Compound  Space group  Case  Functional  Remark  Result  lab value
CdMn5Te6  C2/m  -  GGA-PBE  -  lattice constant a 13.84 Å; lattice constant b 4.172 Å; lattice constant c 10.00 Å; density 6.671 g/cm³; mean distance to the nearest neighbour 2.826 Å; β of the conventional cell 96.22 °  -
monoclinic hafnium dioxide  P21/c, monoclinic  +2% (001) biaxial strain  GGA-PBE  -  electron effective mass 1.52 electron masses  -
3C-carborundum  F-43m, cubic  +1% (111) biaxial strain  GGA-PBEsol  without LO-TO splitting  highest zone-center phonon 783 cm⁻¹  unstrained SiC (3C (zinc blende), F-43m): highest zone-centre phonon = 797.5 cm⁻¹ (292 K, FTIR reflectance)
NbWReS6  -  sheet, +2.4% biaxial strain in its plane  LDA  -  electron affinity 4.85 eV  -
Al2Ge2O5  P-3m1, trigonal  with the lattice vectors of Sc2Ge2O5  GGA-PBE  -  theoretical smallest direct gap 0.851 eV  -
Heusler TiCo2Mn  -  -  GGA-PBE  -  bulk modulus 171 GPa  -
rhombohedral barium titanium oxide  -  (0001) biaxial strain, ε_∥ = +3%, ε_⊥ = 0  GGA-PBEsol  -  mean in-plane stress, positive in tension 8.221 GPa  -
GeSSe  -  sheet  HSE  doubtful  ionization energy 6.39 eV  -
L12 PdAu3  -  -  PET-OMat-S (machine-learned potential)  without LO-TO splitting  highest zone-center phonon 157 cm⁻¹  -
Ni2In2SnSb  P-4m2, tetragonal  -  MACE-MPA-0 (machine-learned potential)  -  elastic constant C44 26.22 GPa  -
NaLiAl2O4  C2/m, monoclinic  -  GGA-PBEsol  doubtful  hole mass (harmonic mean over directions) 2.347 m_e  -
Pb7S4Se3  R-3m, rhombohedral  -  GGA-PBEsol  -  formation energy -0.55 eV per atom  -
nickel monotelluride  P63/mmc, hexagonal  with the lattice vectors of CrTe  GGA-PBE  doubtful  density of states within about 0.2 eV of the Fermi level 0.883 states/eV per atom; mean Fermi velocity 3.753 10⁵ m/s  -
TiMo2SnSe8  C2/m, monoclinic  -  GGA-PBEsol  -  volume 22.3 Å³ per atom  -
AgLiClBr  P3m1, trigonal  -  HSE06@PBE  -  theoretical smallest direct gap 3.374 eV  -
ZrTi3Nb2N6  P4/mmm, tetragonal  -  PET-OMat-S (machine-learned potential)  -  formation energy -1.47 eV per atom  -